{"formula": "ferroelectric lithium metaniobate", "sg": "R3c, rhombohedral", "xc": "r2SCAN", "volume per atom [Å³/atom]": 11, "lab value": "volume 10.62 Å³/atom (diffraction)"}
{"formula": "tetragonal BaZn₃Ga", "sg": "I4mm, tetragonal", "xc": "r2SCAN", "volume per atom [Å³/atom]": 22}
{"formula": "A15 Mo₃Pt", "sg": "Pm3̄n, cubic", "xc": "r2SCAN", "volume per atom [Å³/atom]": 15, "lab value": "volume 15.50 Å³/atom (diffraction)"}
{"formula": "tetragonal hafnium titanate (HfTiO₄)", "sg": "I4₁md, tetragonal", "xc": "PBE0", "volume per atom [Å³/atom]": 11}
{"formula": "rhombohedral InTaCl₃", "sg": "R3, rhombohedral", "xc": "r2SCAN", "volume per atom [Å³/atom]": 27}
{"formula": "CuHg2GaTe4", "sg": "P-42m", "xc": "r2SCAN+rVV10", "volume per atom [Å³/atom]": 31}
{"formula": "orthorhombic Cs₂Cd₃Te₄", "sg": "Ibam, orthorhombic", "xc": "r2SCAN", "volume per atom [Å³/atom]": 39, "lab value": "volume 37.08 Å³/atom (diffraction)"}
{"formula": "tetragonal NaSrTiReO₆", "sg": "P4mm, tetragonal", "xc": "r2SCAN", "volume per atom [Å³/atom]": 12}